First-principles data

AgF6RbZr (P312) by r2SCAN → density 3.664 g/cm^3, average nearest-neighbour interatomic distance 2.160 Å, unit-cell edge length a 6.107 Å, c-axis length 5.592 Å, avg. NN distance at the Ag site (6 neighbors) 2.466 Å
ZrN (zirconium nitride) (P-62m), +2.4% biaxial strain in the (0001) plane by r2SCAN → atomic volume 14 Å3/atom; vs experiment: unstrained ZrN (Fm-3m): volume 11.99 Å³/atom (diffraction)
InSbS3 (C2/m), -0.5% biaxial strain in the (100) plane by rVV10 → atomic volume 25 Å3/atom
4H-germanium, started as P63/mmc by r2SCAN+D3(BJ) → relative energy (diamond lattice taken as zero) 11.72 meV/atom
BaSiZn (P63/mmc) by optB86b-vdW → atomic volume 26 Å3/atom; vs experiment: volume 26.90 Å³/atom (diffraction)
ordered In0.5Al0.5N (R-3m), +0.8% biaxial strain in the (11-20) plane by DSH → calculated band gap 3.0 eV; vs experiment: In0.5Al0.5N (alloy, wurtzite, P63mc): optical gap 2.56 eV (film, sputtered on sapphire, degenerate n-type 10^20-10^21 cm-3, Burstein-Moss shifted)
Y2Pt3Cu (R-3m) by PBEsol → density 12.97 g/cm^3, average nearest-neighbour interatomic distance 2.734 Å, unit-cell edge length a 5.436 Å, c-axis length 12.41 Å, avg. NN distance at the Pt site (6 neighbors) 2.677 Å
C4Hf3Ta (Pm-3m) by PBEsol → νH 0.193, longitudinal sound velocity vl (polycrystalline) 6.446 km s⁻¹, speed of sound (shear waves, polycrystal) 3.978 km s⁻¹, Debye temperature from elastic wave velocities 573.2 K
BiTeBr (P21/m) by HSE06+D3 → calculated band gap 1.8 eV; vs experiment: BiTeBr (P3m1): band gap 0.54 eV
GeZn2 (Fm-3m), on the lattice of Zn2Si by WC → lowest Γ-point phonon frequency excluding acoustic modes (imaginary reported as negative) 181.6 cm-1
ZnTiN2 (zinc titanium nitride) (I-42d), +4.5% biaxial strain in the (001) plane by r2SCAN → atomic volume 12 Å3/atom
ordered Ta0.5Nb0.5P (Pmm2) by r2SCAN (remark: without LO-TO splitting) → highest optical phonon frequency at Γ 403 cm-1
B11 AgTi (P4/nmm) by HSE06 → density of states within about 0.2 eV of the Fermi energy 0.333 states/eV per atom
K3Na6AsP2 (Immm) by LDA → ΔEf -0.4 eV atom⁻¹
Rh8PdPt (P4/m) by PBEsol → compression modulus 285 GPa
InZnRhO4 (Imma) by r2SCAN → atomic volume 12 Å3/atom
Cu2NiSc3 (Cmmm), +3% biaxial strain in the (001) plane by PBEsol → lowest Γ-point phonon frequency excluding acoustic modes (imaginary reported as negative) 29.55 cm-1
Al3PAs2 (P63mc) by PET-OMAD-S+D3(BJ) (machine-learned potential) → Hill shear modulus 37.27 GPa, Hill-averaged Young's modulus 96.36 GPa, second-order elastic constant C11 133.5 GPa, second-order elastic constant C12 60.10 GPa, second-order elastic constant C13 39.73 GPa, second-order elastic constant C33 151.9 GPa
Ag2GeS2Se2Zn (Fmm2) by r2SCAN (remark: doubtful) → direction-averaged hole mass mh (harmonic mean) 0.243 m0
As4Se3SCl4 (Cm) by r2SCAN+D3(BJ) → ΔEf -0.4 eV atom⁻¹
Po2Rb3Se2Ta (Fmm2) by r2SCAN → unit-cell edge length a 11.53 Å, cell length b 12.95 Å, c-axis length 9.001 Å, density 5.010 g/cm^3, average nearest-neighbour interatomic distance 2.873 Å, mean nearest-neighbor distance dNN(Se) 2.377 Å
ordered Hf1.5Zr0.5CN (Cmmm) by HSE06 (remark: doubtful: it includes the strain energy of another functional's geometry) → ΔEf -1.5 eV atom⁻¹
AlHfIrSr (F-43m) by PBEsol → me* 0.76 m0
ordered Ba2Zn2Si0.5Ge0.5Pb (Imm2) by r2SCAN+rVV10 → atomic volume 30 Å3/atom